Calculated properties

C9H4Cl3IO (P-1), under 6 GPa / r2SCAN+D3(BJ)-ATM / atomic volume 11.8 A^3/atom; vs expt.: C9H4Cl3IO (P-1) at ambient pressure: volume = 15.76 Å³/atom (296 K, diffraction)
Bi3In3Cu (Fmm2) / DFT (PBEsol) / atomic volume 25.4 A^3/atom
Na2LiSbS4 (C2) / DFT (PBEsol) (remark: doubtful: the cells may differ in a second way, such as a distortion that only some of them made, so their differences needn't come from the stated change) / energy per atom referenced to the I-4-ordered phase with 100% unlike pairs 36.01 meV/atom
CaLu2ZrO6 (R3) / MACE-MPA-0+D3(BJ) (machine-learned potential) / formation enthalpy -3.69 eV per atom
Na4AgCl5 (Immm) / HSE06 hybrid DFT / density 2.789 g cm⁻³ / average nearest-neighbour interatomic distance 2.814 Å / unit cell dimension a 3.999 Å / b-axis length 5.639 Å / unit-cell parameter c 19.91 Å / mean Ag-site bond distance (CN = 6) 2.814 Å
HfTaS2Se2, sheet, +2.4% biaxial strain in its plane / DFT-LDA / workfunction 5.24 eV
SrB2O3F2 (P31m) / DFT-LDA (remark: doubtful) / hole effective mass (harmonic mean over directions) 1.808 mₑ
IrFe3Sc11 (Fm-3m) / DFT (PBE) / formation enthalpy -0.21 eV per atom
Mn5Co (P-62m), +4.5% shear strain between [0001] and [11-20] / MEAM (force field) / strain-induced change in total energy 2.401 meV/atom / shear stress σs 1.401 GPa
TaPb2O4 (I4/mmm) / MACE-MPA-0 (machine-learned potential) (remark: without LO-TO splitting) / ω_max(Γ) 515 cm-1
SnAgNi2 (Ama2), under 6 GPa / DFT (PBEsol) / atomic volume 13.8 A^3/atom
U3Si (I4/mmm) / DFT (PBEsol) / S-wave velocity of the polycrystalline material 2.491 km/s / Debye temperature ΘD from the average sound velocity 311.5 K
Ti2HfBa3O9 (Amm2), (010) biaxial strain, ε = -2.25% / DFT (PBEsol) / hole effective mass (harmonic mean over directions) 1.227 mₑ / strain-induced change in total energy 15.32 meV/atom / average in-plane stress (tensile positive) -8.244 GPa
Pt5Sc (P6/mmm) / r2SCAN meta-GGA / density 16.08 g cm⁻³ / average nearest-neighbour interatomic distance 2.705 Å / unit cell dimension a 5.221 Å / unit-cell parameter c 4.463 Å / mean Sc-site bond distance (CN = 6) 3.014 Å
C12H24N2Te2 (P-1) / HSE06+D3 / CBM effective mass 2.52 mₑ
Ru3Ir3Nb2 (P-3m1) / MACE-MPA-0 (machine-learned potential) / B0 317 GPa
Ni8MoV (P4/m), uniaxial ε_[100] = +1.6%, ε⊥ = 0 / AM05 / density of states within about 0.2 eV of the Fermi energy 1.200 states/eV per atom
Mn2CrI6 (C2/m) / r2SCAN+rVV10 / formation enthalpy -1.00 eV per atom
Ni4CoPd (Pmmm) / r2SCAN meta-GGA / atomic volume 11.4 A^3/atom
Mg3Au4Al (I4/mmm) / SG4 / density of states within about 0.2 eV of the Fermi energy 0.249 states/eV per atom
TaCoNiAl5 (Pmm2) / MACE-MPA-0 (machine-learned potential) (remark: without LO-TO splitting) / ω_max(Γ) 383 cm-1
In5NiY3 (P-62m) / DFT (PBEsol) / single-crystal elastic constant C33 115.6 GPa / single-crystal elastic constant C44 67.53 GPa / Poisson's ratio (Hill) 0.239 / longitudinal wave speed cL in a polycrystal 4.401 km/s / S-wave velocity of the polycrystalline material 2.576 km/s / Debye temperature ΘD from the average sound velocity 300.2 K
ScGe3O6H3 (R3m), under 1.5 GPa / PBE0 / calculated direct band gap 3.983 eV
In2LiAsS2 (I-4m2) / DFT (PBEsol) / CBM effective mass 0.10 mₑ